Pb4Ca2Te2Se3S [Pmmm, #47] was studied in N12-SX, where its theoretical band gap equals 1.31 eV. Al2CoFe [I4_1/amd, #141] was studied in TM, where its density of states within about 0.4 eV of the Fermi energy equals 0.708 states/eV per atom, its DOS spin polarization near EF equals -41.24 % and its largest single-site spin moment (m_max) equals 0.469 μB. AlFeCo2 [Fm-3m, #225] was studied in HISS, where its density of states within about 0.4 eV of the Fermi energy equals 0.409 states/eV per atom, its DOS spin polarization near EF equals -38.35 % and its largest single-site spin moment (m_max) equals 3.241 μB. Experimentally, CoFe0.5Al0.5 (Pm-3m) has an ordered moment of 2.68 μB (film, 10 nm, for Fe, 300 K, XMCD sum rules). Within r²SCAN, a neutral interstitial hydrogen atom in IrMgRbCl6 [P312, #149] (relative to the pure elements, supercell of 27 atoms) is found to have a formation enthalpy of 1.16 eV. The (11-20) surface of ZrTi2VN4 [R-3m] (4.5 Å film) was studied in HSE06, where its density of states within about 0.2 eV of the Fermi energy equals 0.326 states/eV per atom. A neutral Cs vacancy in Cs2KRhF6 [Fm-3m] (40-atom cell) was studied in r²SCAN, where its total spin moment per cell equals 1 μB and its largest single-site spin moment (m_max) equals 0.168 μB. Within PET-MAD-S 1.6 (machine-learned potential), Ga substituting for Zn in ZnPo [F-43m] (1 in 16) is found to have a substitutional energy of 0.20 eV. An atomically thin sheet of SnTeS4 [Pmn2_1, #31] (number of layers: 3) was studied in HSE06+D3(BJ), where its valence band maximum below the vacuum level equals 6.26 eV. A neutral rhodium-on-niobium antisite defect (next to 2 Nb, 2 Rh and 4 Ta) in RhNb5Ta2 [I4/mmm, #139] (relative to the pure elements, supercell of 32 atoms) was studied in PBEsol, where its formation enthalpy equals -0.42 eV. The (10-10) surface of ZrIrAs [P-62m] (5.7 Å film) was studied in PET-MAD-S 1.6 (machine-learned potential) (remark: doubtful: the cells may differ in a second way, such as a distortion that only some of them made, so their differences needn't come from the stated change), where its E_surf equals 1.90 J m-2. Mg3YZn3 [P63/m] was studied in HSE06 (remark: doubtful: it includes the strain energy of another functional's geometry), where its formation energy equals -0.17 eV per atom. Pd4RuSc5 (110) [P4/mmm, #123] (9.1 Å thick layer) was studied in HSE03 (remark: doubtful), where its density of states within about 0.2 eV of the Fermi energy equals 0.499 states/eV per atom. Within HSEsol, the (001) surface of Ta5W6Mo [Immm] (20.3 Å film) (remark: doubtful: it includes the strain energy of another functional's geometry) is found to have an E_surf of 3.47 J m-2. Within BLYP, a neutral aluminum vacancy defect (site 5 of 6) in Al6RhIr3 [P3m1, #156] (cell size N_atoms = 30) is found to have a density of states within about 0.4 eV of the Fermi energy of 0.480 states/eV per atom. Zn5TeS2Se2 [P1, #1] was studied in PBEsol, where its electron effective mass equals 0.11 m₀. Within v2-sregTM, WV2 (10-10) [P-3m1, #164] (11.0 Å thick layer) is found to have a work function of 4.05 eV.